Simulation summary

Crystal & Space group & System & Functional & Remark & Result & lab value \\
\hline
Mo2C (molybdenum hemicarbide) & R-3m & (11-20) surface plane, 10.4 Å thick film & WC & - & electronic DOS in a window of about ±0.2 eV centered on the Fermi energy 0.877 states/eV per atom & - \\
CsS2Sc(11-20) surface & R3m & 13.4 Å thick film & PBEsol & - & electron affinity 2.16 eV & - \\
Ag3Pt & Pm-3m & Ga_Ag, site fraction 1/24 & optB86b-vdW & - & electronic DOS in a window of about ±0.4 eV centered on the Fermi energy 0.272 states/eV per atom & - \\
N3TaV3 & C2/m & - & PBEsol & - & electronic DOS in a window of about ±0.4 eV centered on the Fermi energy 0.627 states/eV per atom; E_mix (ref. V4N3 and Ta4N3, both I4/mmm) 30.71 meV/atom & - \\
AsRhS(001) surface & P213 & 11.5 Å thick film & sX-LDA & - & ionisation energy 5.53 eV & - \\
NbSe6Sn2 & C2/m & - & r²SCAN+D3(BJ) & - & calculated density 5.844 g/cc; mean nearest-neighbour (NN) spacing 2.638 Å; cell length a 13.97 Å; b 3.699 Å; cell length c 9.090 Å; ∠(a, c) of the conventional cell 103.4 ° & - \\
Al3PtSi2Y3(10-10) surface & P-62m & 11.8 Å thick film & PBEsol & - & work function φ 3.01 eV & - \\
Mg3O6Sn2Zn & Pm & N_O (next to 1 Mg and 3 Sn), site fraction 1/24 & r²SCAN+D3(BJ) & - & energy of substitution 4.18 eV & - \\
Au2BaMg2 & I4/mmm & Au_i[0], 25-atom supercell, elemental reference states & PET-MAD-S 1.6 (machine-learned potential) & - & defect formation enthalpy ΔH_f 0.79 eV & - \\
MoPtTi3(001) surface & Cmcm & 8.8 Å thick film & r²SCAN+SOC & - & work function φ 4.45 eV & - \\
SrSeO3 (strontium selenite) & Pnma & (100) surface plane, 12.5 Å thick film & PBEsol & - & electron affinity 2.05 eV & - \\
NiRhScY & F-43m & Rh_Y[0], 32 atoms/cell & r2SCAN & - & average outward breathing displacement of the defect's nearest neighbours -0.030 Å; maximum host-atom displacement 0.256 Å & - \\
PtRh2S4 & I41/amd & Sb_S, site fraction 1/16 & MS-PBEl & - & electronic DOS in a window of about ±0.4 eV centered on the Fermi energy 0.484 states/eV per atom & - \\
PtZn3 & - & (100) film, about 8 Å thick & PBEsol & - & cell length a 3.724 Å; b 7.930 Å; mean nearest-neighbour (NN) spacing 2.591 Å; height difference Δz between the highest and lowest atoms 5.711 Å & - \\
Ag3Mg3Zn2(100) surface & Immm & 8.3 Å thick film & PBEsol & doubtful & electronic DOS in a window of about ±0.2 eV centered on the Fermi energy 0.238 states/eV per atom & - \\
Ru5Si4W & P4/mmm & Ru_W[0], 40-atom supercell, elemental reference states & r2SCAN & - & defect formation enthalpy ΔH_f -0.01 eV & - \\
C5Hf2MoTi2 & R-3m & Sc_Hf, site fraction 1/8 & PBEsol & doubtful: the cell isn't fully relaxed & energy of substitution 0.47 eV & - \\
BrCl3CsGeRb & Amm2 & - & rSCAN & doubtful: it includes the strain energy of another functional's geometry & E_form -1.63 eV per atom & - \\
BaCa4Zn & P4/mmm & neutral B interstitial, 24-atom cell & r2SCAN & - & maximum host-atom displacement 0.311 Å & - \\
Sr2PdNiAs4 & Amm2 & (010) surface, 11.1 Å film & PBEsol & - & work function φ 3.65 eV & - \\
AgAl2Zr2(100) surface & P4/mbm & 13.2 Å thick film & r²SCAN+SOC & - & electronic DOS in a window of about ±0.2 eV centered on the Fermi energy 0.539 states/eV per atom & - \\
MnP-type platinum monosilicide & - & - & r2SCAN & - & cell length a 5.622 Å; b 3.612 Å; cell length c 5.946 Å; calculated density 12.28 g/cc; mean nearest-neighbour (NN) spacing 2.418 Å; min. internuclear distance 2.418 Å & a = 5.577 Å (diffraction, on the paper's own axes), density = 12.4 g/cm³ (MnP type) \\
Mg2Ni3O8 & C2/m & S_O (next to 1 Mg and 2 Ni), site fraction 1/16 & r²SCAN+rVV10 & doubtful & energy of substitution 1.70 eV & - \\
CaN8Sr3Zr4 & C2/m & - & MACE-MPA-0 (machine-learned potential) & - & E_form -1.16 eV per atom & - \\